DFT results

Zn₂MgS₃(010) surface (Cc, no. 9), thickness t = 17.2 Å by GLLB-SC -> calculated band gap 4.78 eV
YScAlN3 (P3m1), (11-20) surface, 4.8 Å film by PBEsol -> electron affinity 2.86 eV
scheelite zirconium germanate(001) surface, thickness t = 7.9 Å by BLYP (remark: doubtful: it includes the strain energy of another functional's geometry) -> surface energy 0.53 J/m²
Mo₂W₂Ta (C2/m, no. 12) by PET-OMat-S (machine-learned potential) -> formation energy -0.08 eV per atom
GaAl2Sb3 (P3m1), (11-20) surface, 4.3 Å film by HSE06 -> ionization energy 5.49 eV
wurtzite indium antimonide(11-20) surface, thickness t = 7.0 Å by HSEsol -> electron affinity 4.13 eV; vs experiment: InSb (F-43m): electron affinity = 4.59 eV
Zr₄Hf₄C₃N₅ (P1, no. 1), neutral hafnium vacancy (VHf) (site 4 of 4), pure-element reservoirs, 32-atom supercell by MACE-MPA-0 (machine-learned potential) -> formation energy 5.37 eV
AlGa₂As₂Sb(11-20) surface (P3m1, no. 156), thickness t = 4.2 Å by PBE -> electron affinity 3.75 eV
ZrSiC₂(11-20) surface (P6₃mc, no. 186), thickness t = 6.6 Å by PBEsol (remark: doubtful: the cells may differ in a second way, such as a distortion that only some of them made, so their differences needn't come from the stated change) -> surface energy 1.32 J/m²
Al₂ScP₃ (P-6m2, no. 187) by PBEsol -> density of states within about 0.2 eV of the Fermi level 0.191 states/eV per atom
Sc₂YLaO₆ (Cm, no. 8) by MACE-MPA-0 (machine-learned potential) (remark: without LO-TO splitting) -> highest zone-center phonon 607 cm⁻¹
AuLiS (Fddd, no. 70), neutral sulfur-on-gold antisite defect (SAu), supercell of 24 atoms by PBE -> net spin moment of the cell 0.996 μB, largest spin moment on one atom 0.183 μB
Al₃Ga₂P₃As₂(100) surface (Imm2, no. 44), thickness t = 5.9 Å by PW91 -> calculated band gap 0.47 eV
zirconium monochloride (R-3m, no. 166), ultrathin sheet, thickness of 3 layers by LDA -> work function 4.10 eV
Zn₃Cd₂Mg₃S₈ (Cmm2, no. 35) by r2SCAN -> lattice constant a 7.923 Å, lattice constant b 7.924 Å, lattice constant c 11.24 Å, density 3.531 g/cm³, mean distance to the nearest neighbour 2.402 Å, mean distance from Zn to its 4 nearest neighbours 2.356 Å
Sn₃Si₅GeC₉ (P31m, no. 157) by TPSS (remark: doubtful: it includes the strain energy of another functional's geometry) -> formation energy 0.20 eV per atom